formula	symmetry	method	largest atomic moment [μB]	magnetisation [T]	lead of parallel spins over the best other order [meV per magnetic atom]	measured
CsMnF₄	P4/mbm, no. 127	r2SCAN+U	3.26	0.00	-6	CsMnF4 (phase not stated): ordered moment 4.04 μB (for Mn, 2.2 K, neutron powder diffraction)
Cu3Mo2O9	Pnma	r²SCAN	0.67	0.00	-13	ordered moment 0.74 μB (for Cu, the largest of the copper sites' moments, at 1.6 K, by neutron diffraction, on a powder)